Computed values

Q: What does DFT (LDA) give for VO$_2$(R)?
A: The volume per atom is 9.3 A^3/atom.
Measurements on it find a volume of 9.77 Å³/atom (diffraction).

Task: estimate the PBE+D3(BJ) result for rhombohedral InGaSe$_2$ (No. 160).
Answer: lowest Γ-point phonon frequency excluding acoustic modes (imaginary reported as negative) 46.05 cm^-1